{"formula": "InCo₄Sc₅", "sg": "P4/mmm, no. 123", "xc": "PBEsol", "c44 [GPa]": 56.76, "largest single-site spin moment (m_max) [Bohr magnetons]": 0.542, "Poisson's ratio (Voigt–Reuss–Hill average)": 0.311, "isotropic aggregate VP [km/s]": 5.351, "polycrystalline shear wave velocity [km/s]": 2.800, "Debye temperature from elastic constants [K]": 370.2}
{"formula": "Cu₂Au₃", "sg": "R3̄m, no. 166", "xc": "r2SCAN", "enthalpy of formation [eV per atom]": 0.0}
{"formula": "ZrVCu2Ga4", "sg": "P4mm", "case": "+3% uniaxial strain along [100]", "xc": "PBEsol", "average volume per atom [Å^3/atom]": 15}
{"formula": "AgNi8In3", "sg": "R3m", "xc": "PBEsol", "average volume per atom [Å^3/atom]": 13}
{"formula": "Au₂ScYSi₂", "sg": "P3m1, no. 156", "xc": "r²SCAN+rVV10", "calculated band gap Eg [eV]": 0.0}
{"formula": "Ti3WAl2", "sg": "P4/mmm", "xc": "PET-OMat-S (machine-learned potential)", "c44 [GPa]": 86.44, "Poisson's ratio (Voigt–Reuss–Hill average)": 0.297, "isotropic aggregate VP [km/s]": 5.636, "polycrystalline shear wave velocity [km/s]": 3.028, "Debye temperature from elastic constants [K]": 397.2}
{"formula": "Co5NiAl6", "sg": "Cmmm", "xc": "PBEsol", "average volume per atom [Å^3/atom]": 11}
{"formula": "Tl2FeF5", "sg": "P4/mmm", "xc": "PBEsol", "largest single-site spin moment (m_max) [Bohr magnetons]": 4.048}
{"formula": "vanadium dioxide", "sg": "Pbcn, no. 60", "xc": "vdW-DF", "average volume per atom [Å^3/atom]": 10, "experiment": "VO2 (P21/c): volume 9.79 Å³/atom (diffraction)"}
{"formula": "Al₂ScLaO₆", "sg": "P4/mmm, no. 123", "xc": "PBEsol", "electron band mass [m0]": 0.74}
{"formula": "Sn₂HfSe₆", "sg": "C2/m, no. 12", "xc": "r2SCAN", "electron band mass [m0]": 0.89}
{"formula": "Bi₄As₂Te₃", "sg": "P3̄m1, no. 164", "xc": "mTASK", "electron band mass [m0]": 0.13}
{"formula": "Al₃ScS₄F₄", "sg": "P3m1, no. 156", "xc": "r²SCAN+D3(BJ)", "polycrystalline shear modulus in the Voigt-Reuss-Hill approximation [GPa]": 13.41, "Young's modulus (Voigt–Reuss–Hill average) [GPa]": 35.00, "c11 [GPa]": 78.11, "c12 [GPa]": 34.45, "c13 [GPa]": 22.94}
{"formula": "Mo2W2S5Te3", "sg": "P3m1", "xc": "HSE06+D3(BJ)", "average volume per atom [Å^3/atom]": 19}
{"formula": "Cu₆NbTi₂", "sg": "P6/mmm, no. 191", "case": "P = 4.5 GPa", "xc": "SevenNet-0 (machine-learned potential)", "average volume per atom [Å^3/atom]": 13}
{"formula": "CoCaF₆", "sg": "R3̄m, no. 166", "xc": "PET-OMat-S (machine-learned potential)", "remark": "without LO-TO splitting", "top zone-centre optical mode [cm-1]": 596}